{"compound": "intermetallic MnNi2", "system": "(001)-oriented film, ≈11-Å-thick layer, film plane {100} in the underlying cubic frame, outermost Mn exchanged for Fe", "method": "HSE06", "computed energy gap [eV]": 0.0}
{"compound": "magnesium zinc mercury telluride (MgZn2HgTe4)", "space_group": "#82", "method": "HSE06", "computed energy gap [eV]": 1.7}
{"compound": "Ca2NbN3", "space_group": "C2/c", "system": "(001) surface, 10.5 Å film", "method": "HSE06", "computed energy gap [eV]": 2.6}
{"compound": "Cu2GeS3 (copper germanium sulfide)", "space_group": "#44", "system": "(0 1 0)-oriented surface, 16.5-Å-thick slab", "method": "SG4", "computed energy gap [eV]": 0.0, "experiment": "bulk Cu2GeS3 (Cc): band gap 1.59 eV (exciton photoluminescence)"}
{"compound": "SrMg2PtGa", "system": "(100) film, about 9 Å thick, with Al for the outermost Ga", "method": "HSE06", "computed energy gap [eV]": 0.0}
{"compound": "(0 1 0) Cd4ZnS4Te surface", "space_group": "#44", "system": "8.3-Å-thick slab", "method": "r2SCAN+rVV10", "computed energy gap [eV]": 1.3}
{"compound": "zirconium tungsten nitride (Zr3W3N4)", "space_group": "#5", "system": "(1 0 0)-oriented surface, 15.7-Å-thick slab", "method": "r2SCAN+SOC", "computed energy gap [eV]": 0.0}
{"compound": "Mg4TeS3", "space_group": "#8", "method": "HSE06", "computed energy gap [eV]": 2.8}
{"compound": "YSeO3F", "space_group": "P21/m", "system": "(010) surface, 7.0 Å film", "method": "HISS", "computed energy gap [eV]": 6.5}
{"compound": "NbSn2Te3SSe2", "space_group": "#8", "method": "rVV10", "computed energy gap [eV]": 0.0}
{"compound": "tin sulfide (Sn5S6)", "space_group": "#12", "method": "HISS", "computed energy gap [eV]": 1.0}
{"compound": "ScNbO4 (scandium niobate)", "space_group": "#15", "system": "(1 1 0)-oriented surface, 9.0-Å-thick slab", "method": "PBEsol", "computed energy gap [eV]": 3.0, "experiment": "ScNbO4 (P2/c): optical gap 4.8 eV (from a fit with excitons, not a Tauc plot, at room temperature, by diffuse reflectance, on a powder)"}
{"compound": "barium copper selenide (BaCuSe2)", "system": "(001)-oriented film, thickness t ≈ 9 Å (ordered-cell indices), S substitution at the outermost Se sites", "method": "TM", "computed energy gap [eV]": 0.0}
{"compound": "zirconium selenide (Zr3Se2)", "space_group": "#69", "method": "HSE06", "computed energy gap [eV]": 0.0}
{"compound": "magnesium manganese iodide (Mg2MnI6)", "space_group": "#162", "method": "HISS", "computed energy gap [eV]": 4.4}
{"compound": "tin mercury selenide (Sn5HgSe6)", "space_group": "#12", "system": "(0 1 0)-oriented surface, 12.5-Å-thick slab", "method": "optPBE-vdW", "remark": "doubtful", "computed energy gap [eV]": 0.4}
{"compound": "(11-20) In3AlN3P surface", "space_group": "#156", "system": "3.5-Å-thick slab", "method": "vdW-DF2", "computed energy gap [eV]": 1.6}
{"compound": "NbBC", "space_group": "#187", "method": "LDA", "computed energy gap [eV]": 0.0}
{"compound": "Zr4GeC2As", "system": "(11-20)-oriented film, approximately 8 Å thick, with Ti on the outermost Zr sites", "method": "PBEsol", "computed energy gap [eV]": 0.0}
{"compound": "monoclinic lutetium(III) oxide", "method": "r2SCAN+D3(BJ)-ATM", "computed energy gap [eV]": 4.5, "experiment": "Lu2O3 (Ia-3): band gap 5.5 eV (optical edge)"}
{"compound": "calcium platinum aluminum germanide (CaPt2AlGe)", "space_group": "#129", "system": "(1 0 0)-oriented surface, 4.1-Å-thick slab", "method": "HSE06", "computed energy gap [eV]": 0.0}
{"compound": "rhombohedral barium bismuthate", "space_group": "#148", "method": "HSE06", "computed energy gap [eV]": 0.8}
{"compound": "Y3Co2Ni", "space_group": "P4/mmm", "system": "(110) surface, 4.7 Å film", "method": "HSE06", "computed energy gap [eV]": 0.0}
{"compound": "BaH2TeO2F4", "space_group": "Pmn21", "system": "(100) surface, 12.3 Å film", "method": "HISS", "computed energy gap [eV]": 7.0, "experiment": "bulk BaH2TeO2F4 (Pmn21): optical gap 5.9 eV"}